DFT results

RuSi<sub>4</sub>P<sub>4</sub> in P1, #1 by Hartree-Fock => computed electronic band gap 7.87 eV; vs lab value: optical gap 1.9 eV (at an unstated temperature, by diffuse reflectance)
TaOCl<sub>2</sub>Br in C2/m, #12 by r2SCAN+D3(BJ) => computed electronic band gap 3.09 eV
zinc germanium arsenide in Pna2<sub>1</sub>, #33 by mTASK => computed electronic band gap 1.19 eV; vs lab value: ZnGeAs2 (chalcopyrite, I-42d): band gap 1.15 eV (at Γ)
MgPbSn<sub>2</sub>Te<sub>4</sub> in P2/m, #10 by r2SCAN0 => computed electronic band gap 0.94 eV
AgZn2GaO4 in I-42m by r2SCAN => computed electronic band gap 0.48 eV
RbCO<sub>3</sub> in R-3c, #167 by HSE06 => computed electronic band gap 0.00 eV
half-Heusler TiCoAs, at p = 8 GPa by HSE06 => computed electronic band gap 1.84 eV
La<sub>2</sub>Rh<sub>4</sub>NiPdB<sub>2</sub> in I4/mmm, #139, [001] axis strained uniaxially by +3% by HISS => computed electronic band gap 0.00 eV
B<sub>3</sub>P<sub>2</sub>Sb in Imm2, #44 by HSE06 => computed electronic band gap 1.20 eV
B2 VRu in Pm-3m, #221, +3% equibiaxial strain in (110), other strain components zero by TM => computed electronic band gap 0.00 eV; vs lab value: unstrained VRu (CsCl type, Pm-3m): band gap 0 eV (a metal, no gap)
Ba<sub>3</sub>CaSe<sub>4</sub> in P4/mmm, #123, [110] axis strained uniaxially by -1.5% by HSE06 => computed electronic band gap 2.73 eV
MgZnTe2 in P3m1 by HSE06 => computed electronic band gap 2.24 eV
tetragonal LaVO4 in I41/amd, +1% uniaxial strain along [001] by HSE06 => computed electronic band gap 4.50 eV; vs lab value: unstrained LaVO4 (monoclinic monazite, P21/c): band gap 3.4 eV (powder, 300 K, diffuse reflectance)
In<sub>3</sub>NP<sub>2</sub> in C222, #21 by HSE06 => computed electronic band gap 0.24 eV
Sc6SnSi2Te3 in C2/m by OFR2 => computed electronic band gap 0.00 eV
Ca<sub>3</sub>In<sub>3</sub>S<sub>3</sub>I<sub>2</sub>Cl in Cm, #8 by evGW0@r2SCAN => computed electronic band gap 3.15 eV
Ta<sub>4</sub>CP<sub>2</sub>N in P-3m1, #164, lattice fixed to that of V<sub>4</sub>CP<sub>2</sub>N by HSE06 => computed electronic band gap 0.00 eV
Mg<sub>3</sub>ZnSe<sub>4</sub> in R-3m, #166 by LDA (VWN) => computed electronic band gap 0.74 eV
magnesia, [001] axis strained uniaxially by -1% by PBEsol => computed electronic band gap 4.68 eV; vs lab value: unstrained MgO (rock salt, Fm-3m): band gap 7.7 eV
Ti2O in Cmcm by SCAN => computed electronic band gap 0.00 eV
InHCl in I4/mmm, #139 by GW (G0W0@r2SCAN) => computed electronic band gap 4.83 eV
La<sub>5</sub>YO<sub>9</sub> in P3m1, #156 by r2SCAN => computed electronic band gap 4.24 eV
In<sub>2</sub>Al<sub>5</sub>Sb<sub>4</sub>As<sub>3</sub> in R3m, #160, at p = 2 GPa by N12 => computed electronic band gap 0.49 eV
HfZrSe<sub>3</sub>Te in P3m1, #156, [1-100] axis strained uniaxially by -2.25% by HSE06+D3(BJ) => computed electronic band gap 0.00 eV